DFT results

Compound; Symmetry; System; Functional; Remark; Result; experimental value
InGaAl2O6; R3; at 2.5 GPa; WC; -; volume per atom 9.9 Å^3/atom; -
HfSiC₂; P-4m2, #115; -; PET-OMat-S (machine-learned potential); -; single-crystal elastic constant C44 4.13 GPa; -
CdPbTe₂; R-3m, #166; uniaxial [0001] strain of +2.4%; DFT-PBE; -; DOS within ~0.2 eV of E_F 0.088 states/eV per atom; -
TaNb2C3; P-3m1; +1.6% biaxial strain in the (0001) plane; DFT (LDA); -; DOS within ~0.2 eV of E_F 0.355 states/eV per atom; -
SnSi6C7; R3m; +2% biaxial strain in the (0001) plane, other dimensions held; GFN1-xTB (tight binding); -; hole conductivity effective mass (directional harmonic mean) 1.052 mₑ; -
α-Ti; P6₃/mmc, #194; +1.5% biaxial (0001) strain at constant perpendicular cell length; GFN1-xTB (tight binding); without LO-TO splitting; highest phonon wavenumber at q = 0 (without LO–TO splitting) 298 cm-1; -
Sr2HfZrO6; Pmma; -; DFT-PBEsol; -; electron effective mass 0.60 mₑ; -
ZnSnS₂; Pm, #6; uniaxial [100] strain of -1%; rVV10; -; "cell length a 4.395 Å; cell parameter along the b axis 3.947 Å; unit-cell edge length c 6.112 Å; mass density 3.997 g/cm³; average nearest-neighbor distance 2.397 Å; shortest Sn–neighbor distance in the first coordination shell 2.678 Å"; -
Sn₂CuCo; P-3m1, #164; -0.8% isotropic strain within the (11-20) plane; DFT-PBEsol; -; computed electronic band gap 0.00 eV; -
ZrTi7N8; C2/m; +0.5% biaxial strain in the (001) plane; PET-OMat-S (machine-learned potential); -; volume per atom 10.0 Å^3/atom; -
TiZrC₂; R-3m, #166; -; DFT-PBEsol; -; volume per atom 11.3 Å^3/atom; -
AuInSn; Amm2; -; DFT-r2SCAN; -; "cell length a 4.717 Å; cell parameter along the b axis 9.285 Å; unit-cell edge length c 13.39 Å; mass density 9.749 g/cm³; average nearest-neighbor distance 2.852 Å; shortest Au–neighbor distance in the first coordination shell 2.838 Å"; -
CoFeF₄; Cmmm, #65; -2.4% uniaxial deformation along [010], cell otherwise fixed; DFT-PBE; -; "average nearest-neighbor distance 2.003 Å; shortest Fe–neighbor distance in the first coordination shell 2.008 Å; maximum distance from Fe to its first-shell neighbors 2.088 Å"; -
In₂ZnS₂Se₂; Cmm2, #35; -; DFT-PBE; -; electron effective mass 0.14 mₑ; -
Cr₃B₄; Immm, #71; +2% isotropic strain within the (001) plane; DFT-PBE; -; "cell length a 2.976 Å; cell parameter along the b axis 2.997 Å; unit-cell edge length c 12.88 Å; mass density 5.758 g/cm³; average nearest-neighbor distance 1.934 Å; shortest Cr–neighbor distance in the first coordination shell 2.135 Å"; "Cr3B4 (Immm): a = 2.949, b = 2.992 Å (powder, X-ray diffraction, on the paper's own axes); unstrained Cr3B4 (Immm): density 5.76 g/cm³ (theoretical density)"
SnSiC₂; P3m1, #156; P3m1 ordering, 12% unlike pairs; PET-MAD-S 1.6 (machine-learned potential); -; volume per atom 13.2 Å^3/atom; -
Ti₅SiN₈; R-3m, #166; -; DFT-PBE; -; volume per atom 10.6 Å^3/atom; -
Cu3Au-type Ir₃Nb; -; -; vdW-DF-cx; -; "DOS within ~0.2 eV of E_F 0.396 states/eV per atom; average Fermi velocity 6.129 10⁵ m/s; Hill shear modulus 222.3 GPa; E_Hill 550.8 GPa; single-crystal elastic constant C11 567.7 GPa; single-crystal elastic constant C12 243.2 GPa"; -
In₂ScYN₄; Imma, #74; Imma ordering, 62% unlike pairs; MACE-MPA-0 (machine-learned potential); -; "polycrystalline shear wave velocity 3.863 km/s; Debye temperature from elastic constants 541.8 K"; -
MoSTe; -; 2D slab; DFT-PBEsol; -; mean 2D Young's modulus 108.0 N/m; -
CdZnTe2; Cm; -3% biaxial strain in the (001) plane; DFT-r2SCAN; -; electron effective mass 0.11 mₑ; -
VHf₂TiO₈; P2, #3; -; MACE-MPA-0 (machine-learned potential); -; lowest zone-center optical phonon frequency (negative if imaginary) -105.1 cm-1; -
B2AsSb; P-4m2; +2% biaxial strain in the (001) plane; WC; -; lowest zone-center optical phonon frequency (negative if imaginary) 152.1 cm-1; -
CdLi₂SiO₄; C222₁, #20; -; DFT-PBEsol; doubtful; hole conductivity effective mass (directional harmonic mean) 2.669 mₑ; -